Simulation summary

| formula | symmetry | theory | volume [Å³ per atom] | measured |
|---|---|---|---|---|
| DyVO4 | I41/amd | DFT-r2SCAN | 13 | volume 13.34 Å³/atom (diffraction) |
| triclinic CaO10TeU2 | P1 | DFT-r2SCAN | 15 | - |
| KCaAlF6 | P42/mmc | DFT-PBE | 15 | - |
| monoclinic H6O6SiZn | P21 | r2SCAN+rVV10 | 7 | - |
| Tm3AuC | Pm-3m | DFT-r2SCAN | 21 | - |
| rhombohedral AgF4Fe | R3 | DFT-r2SCAN | 13 | - |
| MoO3 | Cmcm | r2SCAN+rVV10 | 14 | MoO3 (Pnma): volume 12.69 Å³/atom (diffraction) |
| triclinic Li3NaO5Te | P-1 | DFT-r2SCAN | 10 | - |
| orthorhombic CoGeHf | Pnma | DFT-PBE | 15 | - |
| Mg6Cu16Si7-type Ge7Ni16Zr6 | - | DFT-r2SCAN | 13 | - |
| hexagonal AgCeGe | P63mc | DFT-r2SCAN | 23 | volume 22.98 Å³/atom (diffraction) |
| Eu2CuZnSn2 | P3m1 | DFT-r2SCAN | 25 | - |
| orthorhombic AgK2Se4Ta | Fddd | r2SCAN+rVV10 | 30 | - |
| rhombohedral Ca2Fe3LaO8 | R-3m | r2SCAN+U | 14 | - |
| SrYbO2 | R-3m | DFT-r2SCAN | 15 | - |
| monoclinic F6HgPt | C2/m | DFT-r2SCAN | 14 | - |
| tetragonal AlV3 | P4/mmm | DFT-r2SCAN | 14 | - |
| tetragonal FNTa | I4/m | DFT-r2SCAN | 13 | - |
| CsLi2TaS4 | Ama2 | r2SCAN+rVV10 | 28 | - |
| orthorhombic Cl6CrMn2 | Pnnm | r2SCAN+U | 23 | - |
| monoclinic Al8Fe3 | C2/c | DFT-r2SCAN | 13 | - |
| monoclinic MnAsO4·H2O | C2/c | r2SCAN+rVV10 | 10 | volume 9.94 Å³/atom (4 K, diffraction) |
| trigonal EuGaGe | P-3m1 | DFT-r2SCAN | 23 | EuGaGe (P63/mmc): volume 23.68 Å³/atom (292 K, diffraction) |
| cubic GaIrOsTi | F-43m | DFT-r2SCAN | 14 | - |
| monoclinic Co2Cs2O5 | C2/m | r2SCAN+U | 19 | - |
| orthorhombic GeLi4 | Pnma | DFT-r2SCAN | 16 | - |
| orthorhombic LaNiSn | Pnma | DFT-PBEsol | 22 | - |
| AgGaTe2 | I-42d | DFT-r2SCAN | 31 | volume 29.51 Å³/atom (diffraction) |
| monoclinic KNbO6W | Pm | DFT-r2SCAN | 13 | - |
| ZnTe | F-43m | DFT-PBE | 30 | volume 28.08 Å³/atom (diffraction) |
| tetragonal Br2Co | I-42d | r2SCAN+U | 31 | - |
| rhombohedral I2La2Po | R-3m | r2SCAN+rVV10 | 40 | - |